Simulation summary

crystal	symmetry	case	measured	theory	remark	cell volume per atom [Å3/atom]
In3GaSe4	R3m	-1.6% uniaxial strain along [11-20]	-	MACE-MPA-0+D3(BJ) (machine-learned potential)	-	29
orthorhombic Mo2ZrCN2	Imm2	-	-	PET-OMat-S (machine-learned potential)	-	11
cubic VTl3Se4	I-43m	-	-	PET-OMAD-S (machine-learned potential)	-	28
Sc2MnAuC	P4/mmm	at 4 GPa	-	MACE-MPA-0 (machine-learned potential)	not the ground state	15
trigonal Ag2SrSe2	P-3m1	-	-	MACE-MPA-0 (machine-learned potential)	-	25
rhombohedral Zn2Pb3S5	R-3m	-	-	r²SCAN	-	22
YbHgSn	P63mc	-	-	r²SCAN	-	26
monoclinic HgCd2Se2S	Cm	-	-	GGA-PBEsol	-	27
tetragonal Sr2AlTaO6 (strontium aluminum tantalate)	I4/m	-	-	r²SCAN	-	12
Ta2WVC4	Pmm2	-	-	SevenNet-l3i5 (machine-learned potential)	-	11
tetragonal ZnRh3W2	P4/mmm	-	-	PET-OMat-S (machine-learned potential)	-	15
orthorhombic AuPtAg10	Fmmm	-	-	EAM (force field)	-	17
Rh3PdGa2	P-3m1	-	-	HSE	-	14
tetragonal Pd5TiSi4	P4/mmm	-	-	HSEsol	-	14
trigonal ordered In0.75Al0.25As0.5Sb0.5	P3m1	+2% axial strain in the [0001] direction	-	GGA-PBEsol	-	30
orthorhombic SnAg3	-	(001) in-plane biaxial strain of -1%	unstrained SnAg3 (Pmmn): volume 18.49 Å³/atom (diffraction)	GGA-PBEsol	-	18
orthorhombic ordered Sn0.5Ge0.2Si0.3	Imm2	(100) in-plane biaxial strain of -2.4%	-	GGA-PBEsol	-	27
CaGa3	Pm-3m	-	-	DFT-LDA	-	19
orthorhombic Ga4InAlP2As4	C222	-	-	r²SCAN	-	23
trigonal ordered Ga0.75Al0.25P0.25As0.75	P3m1	-	-	GFN1-xTB (tight binding)	-	23
orthorhombic CuRu4Ta3	Pmmm	+4.5% axial strain in the [001] direction	-	r2SCAN+SOC	-	15
tetragonal ordered MgS0.2Te0.8	I-4m2	-	-	PBEsol+D3(BJ)	-	30
rhombohedral Zn4Mg3Te7	R3m	-	-	PET-OMat-S (machine-learned potential)	-	32
monoclinic Ag2PbO2 (silver plumbite)	C2/c	-	volume 17.34 Å³/atom (diffraction)	PET-OMat-S (machine-learned potential)	-	19